crystal & symmetry & case & functional & remark & result & experiment \\
\hline
BaZr₂O₅ & C2/m & - & LDA+U & - & calculated band gap E_g 3.09 eV & - \\
gallia (Ga₂O₃) & R3̄ & fixed Al₂O₃ cell & DFT-PBE & - & average nearest-neighbor distance 1.857 Å; average nearest-neighbor distance at the 6-coordinate Ga site 1.962 Å & - \\
AgInCl₄ & C2/m & (100)-plane biaxial strain: +1.5% & PET-OMAD-S+D3(BJ) (machine-learned potential) & without LO-TO splitting & ω_max(Γ) 290 1/cm & - \\
TaVN₂ & P6̄ & under 4.5 GPa pressure & DFT-PBE & - & change in cell volume -1.525 % & - \\
HfSiC2 & P63mc & +1% biaxial strain in the (10-10) plane & HSE06@PBE & - & calculated band gap E_g 1.71 eV & - \\
CrMnTe₂ & Pmma & Pmma before structural optimization & DFT-PBEsol & without LO-TO splitting & ω_max(Γ) 238 1/cm & - \\
Zn₂GaIn₃O₈ & Cm & - & DFT-PBE & - & calculated band gap E_g 0.83 eV & - \\
SnGe & Pmma & -0.8% uniaxial strain along [100] & PET-OMAD-S (machine-learned potential) & - & volume per atom 28.5 Å3/atom & - \\
Ge₄S₂SeTe & Cm & +3% axial strain in the [001] direction & DFT-PBEsol & - & strain energy per atom 2.674 meV atom⁻¹; σ (uniaxial, tension positive) -0.489 GPa & - \\
InGa2AlP4 & Pm & - & DFT-PBE & - & unit-cell parameter a 6.876 Å; lattice parameter b 3.968 Å; unit-cell parameter c 6.886 Å; D_calc 3.797 g/cm3; average nearest-neighbor distance 2.402 Å; β angle of the conventional unit cell 109.4 degrees & - \\
ThZn2 & P6/mmm & +3.6% shear strain between [1-100] and [11-20] & rev-vdW-DF2 & - & DOS near E_F (about ±0.2 eV) 1.095 states/eV per atom; average band velocity magnitude at E_F 3.302 10⁵ m/s & - \\
Hf2ZrTiN4 & C2/m & - & DFT (r2SCAN) & - & DOS near E_F (about ±0.2 eV) 0.361 states/eV per atom & - \\
3C-aluminum nitride & - & (111)-plane biaxial strain: +2.25% & DFT-PBEsol & - & calculated lowest direct band-gap energy E_dir 3.577 eV & AlN (F-43m): smallest direct gap = 5.93 eV (film, spectroscopic ellipsometry) \\
ordered In₁.₅Ga₀.₅O₃ & R3 & - & DFT (LDA) & - & volume per atom 11.5 Å3/atom & - \\
Be₃ZnO₃Se & Pm & +1.5% axial strain in the [100] direction & SevenNet-0+D3(BJ) (machine-learned potential) & - & volume per atom 11.2 Å3/atom & - \\
KCuMoN₂ & P4̄m2 & uniaxial ε_[100] = -1.5%, ε_⊥ = 0 & vdW-DF2 & - & DOS near E_F (about ±0.2 eV) 0.632 states/eV per atom; strain energy per atom 1.535 meV atom⁻¹; σ (uniaxial, tension positive) -2.081 GPa & - \\
HfNbGe2O8 & I-4m2 & - & MACE-MPA-0 (machine-learned potential) & - & formation enthalpy -2.46 eV per atom & - \\
In4As3Sb & Amm2 & -4.5% biaxial strain in the (001) plane & DFT-PBE & - & strain energy per atom 28.26 meV atom⁻¹; direction-averaged in-plane stress σ_ip (positive for tension) -3.393 GPa & - \\
ordered HfS₁.₅Se₀.₅ & P3̄m1 & - & PBE+D3(BJ) & - & volume per atom 22.2 Å3/atom & - \\
titanium dibromide (TiBr₂) & - & freestanding sheet & hybrid DFT (HSE06) & - & calculated lowest direct band-gap energy E_dir 0.919 eV & - \\
zinc blende Si₀.₅Ge₀.₅ & - & - & r²SCAN+SOC & - & calculated band gap E_g 0.73 eV & Si0.5Ge0.5 (alloy, amorphous): optical gap = 1.43 eV (film, hydrogenated a-Si,Ge:H, about 50 at.% Ge, magnetron sputtered, Tauc plot) \\
NbReS₃Te & P3m1 & - & PBE+D3(BJ) & - & volume per atom 19.7 Å3/atom & - \\
calcium fluoride (CaF₂) & Fm3̄m & (001)-plane biaxial strain: +1% & DFT-PBE & - & volume per atom 14.2 Å3/atom & unstrained CaF2 (Fm-3m): volume = 13.59 Å³/atom (diffraction) \\
CdHgZn₂Te₄ & R3m & - & Stillinger-Weber (force field) & - & bulk elastic modulus 48 GPa & - \\